Computed values

formula & symmetry & system & measured & method & remark & result \\
\hline
WMnO₄ & Cmmm & - & WMnO4 (P2/c): volume = 11.58 Å³/atom (diffraction) & SevenNet-l3i5 (machine-learned potential) & - & atomic volume 12.1 Å3/atom \\
ordered PbS$_{0.5}$Se$_{0.5}$ & Pmmn & lattice parameters set to Sn$_2$SSe values & - & MACE-MPA-0 (machine-learned potential) & - & minimum optical phonon frequency ω$_{min}$ at the Γ point (imaginary modes negative) 33.07 1/cm \\
Cu$_6$Al$_5$ & C2/c & +3% (001) biaxial strain, out-of-plane dimension fixed & - & r2SCAN meta-GGA & - & density of states within about 0.4 eV of the Fermi energy 0.332 states/eV per atom \\
CaMnSi3O8 & Pc & - & - & PBE+U & - & ΔE$_f$ -3.13 eV per atom \\
ordered In$_{0.5}$Ga$_{0.5}$As & Cm & ε_[010] = +1.6%, uniaxial & - & PET-OMat-S (machine-learned potential) & - & atomic volume 26.8 Å3/atom \\
bayerite H3AlO3 & P21/c & -1% biaxial strain in the (100) plane & - & PBE+D3 & doubtful & reciprocal of the direction-averaged inverse hole effective mass 1.528 m0 \\
CsCl-type SiRu & Pm-3m & - & - & PET-MAD-S 1.6 (machine-learned potential) & - & atomic volume 12.4 Å3/atom \\
AgVOSe & Pmm2 & - & - & HSEsol & - & maximum atom-resolved spin moment 1.890 Bohr magnetons \\
lead monoselenide & - & atomically thin sheet & - & HSE06 hybrid DFT & - & conduction band minimum below the vacuum level 2.97 eV \\
cubic double perovskite barium yttrium niobate & - & ε_[111] = +0.75%, uniaxial & - & DFT (PBE) & - & minimum optical phonon frequency ω$_{min}$ at the Γ point (imaginary modes negative) -87.00 1/cm; mean high-frequency relative permittivity 4.800; directionally averaged long-wavelength refractive index 2.191; birefringence (n$_e$ − n$_o$) 0.002 \\
ordered Sn$_{0.5}$Ge$_{0.5}$Sb$_2$Se$_4$ & C2/m & - & - & rVV10 & - & ρ$_{calc}$ 5.622 g/cc; mean distance to the closest neighbouring atom 2.866 Å; unit-cell parameter a 26.07 Å; length of lattice vector b 4.142 Å; c-axis lattice parameter 7.199 Å; lattice angle β of the conventional cell 95.41 deg \\
ZrTiN & Cmmm & ε_[010] = -2%, uniaxial & - & DFT (PBE) & - & first-shell N bond distance (max.) 2.231 Å; mean transverse normal strain 0.487 % \\
Si$_5$C$_3$Ge$_2$ & Cm & ε_[001] = +3.6%, uniaxial & - & rev-vdW-DF2 & - & density of states within about 0.2 eV of the Fermi energy 0.232 states/eV per atom \\
SrAl$_2$HfO$_6$ & Imm2 & (001) in-plane biaxial strain of +1.6% & - & r2SCAN meta-GGA & - & conduction-band effective mass 1.24 m0 \\
Al$_3$Co & Pm$\bar{3}$m & - & Al3Co (phase not stated): formation enthalpy = -36.4 kcal/mol (298 K) & r2SCAN meta-GGA & doubtful: it includes the strain energy of another functional's geometry & ΔE$_f$ -0.19 eV per atom \\
HfZrCrN$_3$ & P3m1 & ε_[1$\bar{1}$00] = -0.75%, uniaxial & - & HSE06 hybrid DFT & - & net magnetization 0.00 μB per atom \\
GeTi$_2$O$_6$ & C2 & - & - & DFT (PBEsol) & - & ΔE$_f$ -2.59 eV per atom \\
ordered W$_{0.5}$Mo$_{0.5}$Se$_2$ & - & atomically thin sheet, lattice parameters set to WMoS$_4$ values & - & optB88-vdW & - & conduction-band effective mass 0.61 m0 \\
MnRh & Pm$\bar{3}$m & (001) in-plane biaxial strain of -2% & - & DFT (PBEsol) & - & net magnetization 2.01 μB per atom \\
B2 CoAl & Pm-3m & at 10 GPa & - & BLYP & - & density of states within about 0.2 eV of the Fermi energy 0.425 states/eV per atom \\
Ge$_2$SnTiO$_6$ & Pmm2 & - & - & revPBE & - & conduction-band effective mass 0.47 m0 \\
Fe6PtNi & P4/mmm & -0.5% uniaxial strain along [100] & - & DFT (PBE) & - & density of states within about 0.2 eV of the Fermi energy 0.847 states/eV per atom; electron spin polarization in an energy window around E$_F$ -60.02 %; maximum atom-resolved spin moment 2.829 Bohr magnetons \\
ordered In$_{0.5}$Ga$_{0.5}$S & P6$_3$mc & - & - & PBE+D3 & - & minimum optical phonon frequency ω$_{min}$ at the Γ point (imaginary modes negative) 18.07 1/cm \\
InGa$_3$Al$_2$N$_6$ & Cm & - & - & DFT (PBEsol) & - & computed minimum direct band gap 1.753 eV \\
O1-NiO2 & P-3m1 & - & - & GW (G0W0@PBE) & - & computed band gap E$_g$ 1.50 eV \\
ordered Mo$_{0.5}$W$_{0.5}$SSe & P3m1 & - & - & PBE+D3(BJ) & - & atomic volume 18.5 Å3/atom \\
hexagonal diamond elemental silicon & - & - & - & PET-OMAD-S (machine-learned potential) & - & minimum optical phonon frequency ω$_{min}$ at the Γ point (imaginary modes negative) 84.34 1/cm \\
IrPdGe$_2$ & P2$_1$ & - & - & DFT (PBEsol) & - & density of states within about 0.2 eV of the Fermi energy 0.540 states/eV per atom \\
Al$_4$Ga$_3$BN$_8$ & Pm & - & - & PET-OMat-S (machine-learned potential) & without LO-TO splitting & ω$_{max}$(Γ) 932 1/cm \\
Li$_2$Mn$_3$GaO$_8$ & R$\bar{3}$m & - & - & r2SCAN meta-GGA & - & computed band gap E$_g$ 0.00 eV \\
Ba$_2$LaAg$_5$S$_6$ & C2/m & - & - & DFT (PBEsol) & - & reciprocal of the direction-averaged inverse hole effective mass 0.738 m0 \\
Sr$_2$RuNbO$_6$ & C2/m & - & - & MACE-MPA-0 (machine-learned potential) & - & atomic volume 13.1 Å3/atom \\